Calculated properties

compound & space group & case & measured & functional & ionisation energy [eV] \\
\hline
ZnMg$_{5}$O$_{6}$ & C2/m, #12 & (100)-oriented surface, 6.4 Å slab & - & GGA-PBE & 5.08 \\
zinc-blende SiGe & - & (110)-oriented surface, 9.8 Å thick hydrogen-passivated film & - & PW91 & 4.58 \\
AlGaO$_{3}$ & R3m, #160 & (11$\bar{2}$0)-oriented surface, 9.2 Å slab & - & TPSS & 6.77 \\
AlIn$_{2}$ScN$_{4}$ & - & slab cut parallel to the (010) plane, thickness t ≈ 8 Å (ordered-cell indices) & - & r2SCAN+SOC & 5.01 \\
α-MgH$_{2}$ & P4$_{2}$/mnm, #136 & (001)-oriented surface, 15.0 Å slab & - & GGA-PBE & 5.43 \\
potassium zinc phosphide K$_{4}$ZnP$_{2}$ & R$\bar{3}$m & (11$\bar{2}$0) surface plane, thickness t = 5.6 Å & - & r²SCAN & 1.95 \\
ScInO$_{3}$ & P3m1, #156 & (11$\bar{2}$0)-oriented surface, 11.8 Å slab & - & r²SCAN & 5.35 \\
ZnSiCS & - & slab cut parallel to the (11$\bar{2}$0) plane, thickness t ≈ 8 Å (ordered-cell indices) & - & GGA-PBEsol & 4.84 \\
K$_{2}$BrI & P4/mmm, #123 & (110)-oriented surface, 8.9 Å slab & - & WC & 4.97 \\
zinc-blende InN & - & (110)-oriented surface, 14.1 Å slab & - & GGA-PBEsol & 5.25 \\
3R-GaSe & - & 2D sheet, 1-layer slab & GaSe (P-6m2): ionisation energy = 5.4 eV (ultraviolet photoemission in ultrahigh vacuum) & LDA & 6.07 \\
zinc-blende AlP & F$\bar{4}$3m, #216 & (110)-oriented surface, 11.7 Å slab & - & LDA & 6.07 \\